MgV2S6 in C2/m, +3% biaxial strain in the (001) plane by PET-OMAD-S (machine-learned potential) -> atomic volume 23 A^3/atom
Ag1 F5 Fr1 in No. 12 by HISS -> atomic volume 19 A^3/atom
ordered Mg0.2Cd0.2Zn0.6S0.2Se0.8 in No. 8 by MACE-MPA-0 (machine-learned potential) -> atomic volume 25 A^3/atom
ordered Cd0.4Hg0.6S0.2Te0.8 in No. 160 by PET-MAD-S 1.6+D3(BJ) (machine-learned potential) -> atomic volume 33 A^3/atom
Ba1 La2 Se3 in No. 164 by OFR2 -> atomic volume 30 A^3/atom
Bi2 Fr2 Ga2 O1 in No. 12 by r2SCAN+D3(BJ)-ATM -> atomic volume 33 A^3/atom
half-Heusler ScPtSb by PBEsol -> atomic volume 21 A^3/atom
V3Re in Cmmm by PBEsol -> atomic volume 13 A^3/atom
B4 Sc1 Ti1 in No. 191 by OFR2 -> atomic volume 9 A^3/atom
Au1 Sb2 Sn1 in No. 65 by rev-vdW-DF2 -> atomic volume 27 A^3/atom
ordered Mg0.5Zn0.5SnAs2 in No. 82, +2% biaxial strain parallel to (100) by HSE06 -> atomic volume 27 A^3/atom
Ge1 O4 Zr1 in No. 65 by MACE-MPA-0 (machine-learned potential) -> atomic volume 12 A^3/atom; vs experimental value: Ge1 O4 Zr1 (I41/a): volume = 10.41 Å³/atom (diffraction)
ordered Sn0.4Ge0.6S0.4Se0.6 in No. 160, external pressure of 1 GPa by r2SCAN -> atomic volume 24 A^3/atom
Be2 N3 Sb1 in No. 36, external pressure of 10 GPa by optPBE-vdW -> atomic volume 9 A^3/atom
F6 Li1 Sr1 Zn1 in No. 149, +1.5% biaxial strain parallel to (0001) by PBEsol -> atomic volume 13 A^3/atom
As2 Ge1 Mg1 in No. 122, external pressure of 1.5 GPa by PBEsol -> atomic volume 24 A^3/atom
Ba2 La1 O6 Ta1 in No. 148, -1% biaxial strain parallel to (0001) by r2SCAN+D3(BJ)-ATM -> atomic volume 16 A^3/atom
ordered Sr0.5Ca0.5Sb2 in No. 2, +0.5% biaxial strain parallel to (001) by PBEsol -> atomic volume 29 A^3/atom
ordered In0.75Al0.25P0.25Sb0.75 in No. 156 by LDA -> atomic volume 30 A^3/atom
Ga1 Si1 Sn1 Sr2 in No. 6 by BEEF-vdW -> atomic volume 29 A^3/atom
Ge2 Ru2 Sr1 in No. 139 by HISS -> atomic volume 19 A^3/atom
B1 Ga2 Sb3 in No. 44 by HSE06 -> atomic volume 25 A^3/atom
Sc2 Si1 Te1 in No. 166, -1% biaxial strain parallel to (10-10) by HSE03+SOC -> atomic volume 23 A^3/atom
chalcopyrite LiInSe2 in No. 122 by LDA -> atomic volume 25 A^3/atom